Computed values

According to HISS+SOC, chalcopyrite CdGeAs2 (I-42d) has a calculated minimum direct band gap of 0.690 eV. Measurements on it find a band gap of 0.53 eV (0 K).
At the HSE06 level, the scandium silver sulfide ScAgS<sub>2</sub> (P3m1, #156) shows a calculated minimum direct band gap of 3.104 eV.
At the revM06 level, Ga<sub>3</sub>Al<sub>3</sub>P<sub>2</sub>Bi<sub>4</sub> (P3m1, #156) (remark: doubtful) shows a calculated minimum direct band gap of 0.162 eV.
At the LDA level, In<sub>4</sub>TeSe<sub>2</sub>S (Cm, #8) (-4.5% biaxial strain parallel to (100), zero out-of-plane strain) shows a calculated minimum direct band gap of 0.788 eV.
At the AM05+SOC level, the cesium rubidium tantalum telluride CsRb<sub>2</sub>TaTe<sub>4</sub> (I-42m, #121) shows a calculated minimum direct band gap of 1.252 eV.
At the LDA (VWN) level, ordered GaP<sub>0.5</sub>As<sub>0.5</sub> (P3m1, #156) shows a calculated minimum direct band gap of 0.742 eV. As measured, GaP0.5As0.5 (alloy, F-43m) has a smallest direct gap of 2.04 eV (polycrystal, 1e+17 carriers per cm³, 300 K, electroreflectance).
According to HSE06, ordered Mg<sub>0.4</sub>Cd<sub>0.6</sub>S (R3m, #160) (P = 1 GPa) has a calculated minimum direct band gap of 2.761 eV.
According to HSE06, ordered Si<sub>0.5</sub>Ge<sub>0.125</sub>Sn<sub>0.375</sub> (P2, #3) (uniaxial strain ∥ [001]: -1.2%) has a calculated minimum direct band gap of 0.282 eV, a strain energy E<sub>s</sub> of 0.994 meV/atom and a uniaxial tensile stress (negative in compression) of -1.033 GPa.
At the HSE06 level, Cs2AgAuTe2 (P-6m2) (-1% uniaxial strain along [0001]) shows a calculated minimum direct band gap of 0.298 eV, a strain energy E<sub>s</sub> of 0.358 meV/atom and a uniaxial tensile stress (negative in compression) of -0.305 GPa.
At the optB88-vdW level, the lead cadmium telluride Pb<sub>4</sub>CdTe<sub>5</sub> (I4/mmm, #139) shows a calculated minimum direct band gap of 0.715 eV.
According to GGA-PBEsol, the lutetium scandium niobium oxide LuScNb<sub>2</sub>O<sub>8</sub> (I-4m2, #119) has a calculated minimum direct band gap of 3.587 eV.
At the HISS level, In<sub>3</sub>Al<sub>3</sub>NP<sub>5</sub> (P3m1, #156) (P = 1.5 GPa) shows a calculated minimum direct band gap of 0.680 eV.
At the PBEsol+D3 level, Al4SiGe3P4 (Cm) (-1% biaxial strain in the (001) plane) shows a calculated minimum direct band gap of 0.738 eV.
At the DD-PBE0 level, the francium rubidium tantalum oxide FrRb<sub>2</sub>TaO<sub>4</sub> (I-42m, #121) shows a calculated minimum direct band gap of 6.590 eV.
At the DD-r2SCANH level, K4InI3Br2 (C2/m) (+1% uniaxial strain along [010]) shows a calculated minimum direct band gap of 4.658 eV.
According to HSE06, RbBe<sub>2</sub>BO<sub>3</sub>F<sub>2</sub> (R32, #155) has a calculated minimum direct band gap of 7.744 eV. Experiment gives it an optical gap of 8.18 eV (UV absorption edge).
At the HISS+SOC level, Hg<sub>3</sub>SeTe<sub>2</sub> (I-4m2, #119) (remark: doubtful: the gap is so narrow that the bands may be crossed or inverted) shows a calculated minimum direct band gap of 0.075 eV.
At the DD-r2SCANH level, Mg3BN3 (P4/mmm) shows a calculated minimum direct band gap of 2.153 eV.
At the DD-PBE0+SOC level, the aluminum lead oxide AlPbO<sub>3</sub> (P-31m, #162) shows a calculated minimum direct band gap of 1.043 eV.
According to HSE06, BeCdSe2 (P-4m2) (+0.5% biaxial strain in the (001) plane) has a calculated minimum direct band gap of 2.506 eV.
At the r²SCAN level, ordered Ga<sub>0.5</sub>Al<sub>0.5</sub>Se (P-6m2, #187) shows a calculated minimum direct band gap of 1.968 eV.
At the DD-r2SCANH level, Cs2ZrSe3 (Cmcm) shows a calculated minimum direct band gap of 3.078 eV.
According to r²SCAN, ordered SnSe<sub>0.5</sub>Te<sub>0.5</sub> (R-3m, #166) (using the Pb<sub>2</sub>SeTe cell parameters) (remark: doubtful: the gap is so narrow that the bands may be crossed or inverted) has a calculated minimum direct band gap of 0.129 eV.
According to HSE06, LiLa<sub>2</sub>AuO<sub>2</sub>Te<sub>2</sub> (P-4m2, #115) (under biaxial strain of +1.5% in the (001) plane) has a calculated minimum direct band gap of 2.187 eV, a strain energy E<sub>s</sub> of 3.436 meV/atom and a mean in-plane stress (negative in compression) of 1.766 GPa.
According to BLYP, chalcopyrite ZnSnN<sub>2</sub> (+1% biaxial strain parallel to (001), zero out-of-plane strain) has a calculated minimum direct band gap of 0.158 eV.
At the LDA level, RbMgN<sub>3</sub>O<sub>6</sub> (R3, #146) (using the CsMgN<sub>3</sub>O<sub>6</sub> cell parameters) shows a calculated minimum direct band gap of 2.608 eV.
According to HSE06, ordered Hf<sub>0.5</sub>Zr<sub>0.5</sub>O<sub>2</sub> (Pmmn, #59) (+2.25% shear, axes [010] and [100]) has a calculated minimum direct band gap of 5.858 eV.
According to HSE06+D3(BJ), CdI2-type HfS<sub>2</sub> (+1.5% biaxial strain parallel to (0001), zero out-of-plane strain) has a calculated minimum direct band gap of 2.794 eV.
According to SCAN0, the zirconium platinum gallium antimonide Zr<sub>2</sub>Pt<sub>2</sub>GaSb (I-42d, #122) has a calculated minimum direct band gap of 2.251 eV.
According to HSE06, the sodium lithium actinium phosphide NaLi<sub>2</sub>AcP<sub>2</sub> (P-3m1, #164) has a calculated minimum direct band gap of 1.851 eV.
At the HSE06 level, the barium bismuth niobium oxide Ba<sub>2</sub>BiNbO<sub>6</sub> (C2/m, #12) (uniaxial strain ∥ [001]: -0.8%) shows a calculated minimum direct band gap of 3.138 eV. In experiments on Ba2BiNbO6 (double perovskite, R-3), the smallest direct gap is 3.24 eV (film, UV-vis transmission and reflection).
According to LDA, 2H-CrS<sub>2</sub> (P6<sub>3</sub>/mmc, #194) has a calculated minimum direct band gap of 1.033 eV.